crystal	space group	case	experiment	functional	remark	formation energy from the elements [eV/atom]
ReMoO<sub>6</sub>	P4/mmm, no. 123	-	-	PBE	doubtful: it includes the strain energy of another functional's geometry	-1.76
Pb<sub>2</sub>SiC<sub>2</sub>	R3m, no. 160	-	-	PBEsol	-	1.34
Ir3MnN	Pm-3m	-	-	PBE	not the ground state	0.49
Ru<sub>2</sub>CoNiSi<sub>8</sub>	C2/m, no. 12	-	-	LDA	doubtful: it includes the strain energy of another functional's geometry	-0.44
Cs<sub>4</sub>ZrGeCl<sub>12</sub>	R-3m, no. 166	-	-	LDA	doubtful: it includes the strain energy of another functional's geometry	-1.94
2H-tantalum disulfide	P6<sub>3</sub>/mmc, no. 194	-	formation enthalpy -354 kJ/mol (powder, Kubaschewski's thermochemical tables)	LDA	doubtful: it includes the strain energy of another functional's geometry	-1.23
rhombohedral TbNi₃Al₉	No. 155	-	-	PBE	-	-0.52
Zr<sub>8</sub>Al<sub>2</sub>C<sub>3</sub>N<sub>3</sub>	P-3m1, no. 164	-	-	PW91	doubtful: it includes the strain energy of another functional's geometry	-1.18
CuAl3	Cmmm	-	-	WC	-	-0.05
TeMoO<sub>6</sub>	P4mm, no. 99	-	-	r²SCAN	-	-1.49
Cu<sub>2</sub>GaAlS<sub>4</sub>	I-4, no. 82	-	-	PBE	-	-0.70
Rb<sub>2</sub>PbClF<sub>6</sub>	Fm-3m, no. 225	-	-	TPSS	doubtful: it includes the strain energy of another functional's geometry	-1.93
Ge<sub>3</sub>C	P2<sub>1</sub>/m, no. 11	-	-	r²SCAN	-	0.85
MgAg6P4	P-6m2	-	-	revPBE	doubtful: it includes the strain energy of another functional's geometry	0.18
TaMo	Cmmm, no. 65	-	-	PBE+SOC	-	-0.10
TaSiC<sub>2</sub>	P6<sub>3</sub>mc, no. 186	-	-	r²SCAN	doubtful: it includes the strain energy of another functional's geometry	-0.01
Sr<sub>2</sub>ZrSnO<sub>6</sub>	P4mm, no. 99	-	-	LDA	doubtful: it includes the strain energy of another functional's geometry	-3.18
Heusler MnPd2Sb	Fm-3m	-	-	MS2	doubtful: it includes the strain energy of another functional's geometry	-0.45
Ta<sub>3</sub>Hf<sub>2</sub>N<sub>5</sub>	Amm2, no. 38	-	-	MACE-MPA-0 (machine-learned potential)	-	-1.20
Mo₂ReS₅Se	-	free-standing 2D crystal	-	PBEsol	doubtful: it includes the strain energy of another functional's geometry	-0.71
18R-zinc sulfide	R3m, no. 160	-	ZnS (zinc blende, F-43m): formation enthalpy -1.07 eV/atom (298 K)	PBE+D3(BJ)	doubtful: it includes the strain energy of another functional's geometry	-0.87
CrFeCo4Ge2	R-3m	-	-	PBE	doubtful: it includes the strain energy of another functional's geometry	-0.10
copper indium sulfide	P3m1, no. 156	-	CuInS2 (I-42d): formation enthalpy -221.7 kJ/mol	PET-MAD-S 1.6 (machine-learned potential)	-	-0.58
ZrCrN<sub>2</sub>	P-6m2, no. 187	-	-	PBEsol	-	-0.92